CsSnFBr2 in P21/m by MACE-MPA-0 (machine-learned potential) → V/N 33 Å^3/atom
orthorhombic ZrNbB₄ in #47, periodic 1/1 multilayer by SCAN → V/N 10 Å^3/atom
cubic Li₃Tl in #225, +0.5% biaxial strain parallel to (111) by PET-OMAD-S (machine-learned potential) → V/N 18 Å^3/atom [expt.: unstrained Li3Tl (Fm-3m): volume = 18.55 Å³/atom (diffraction)]
Ti2Al3Ag3 in Pm by HSE06 (remark: doubtful: the cells may differ in a second way, such as a distortion that only some of them made, so their differences needn't come from the stated change) → V/N 17 Å^3/atom
rhombohedral AlTe in #166, +0.75% biaxial strain parallel to (0001) by rev-vdW-DF2 → V/N 32 Å^3/atom
Y2S2Se in Immm by BEEF-vdW → V/N 28 Å^3/atom
tetragonal Zr₂As in #139 by SOGGA11 → V/N 20 Å^3/atom
triclinic ZrAuBr₆ in #2 by r2SCAN+rVV10+SOC → V/N 29 Å^3/atom
tetragonal CsCo₂P₂ in #139 by r2SCAN → V/N 20 Å^3/atom
monoclinic ScBrI₂ in #12 by r2SCAN+D3(BJ) → V/N 35 Å^3/atom
tetragonal Ta₂Se in #129, +2% biaxial strain parallel to (001) by SCAN+rVV10 → V/N 19 Å^3/atom [expt.: unstrained Ta2Se (P4/nmm): volume = 18.67 Å³/atom (diffraction)]
CuCd2GaTe4 in I-42m by SCAN+rVV10 → V/N 30 Å^3/atom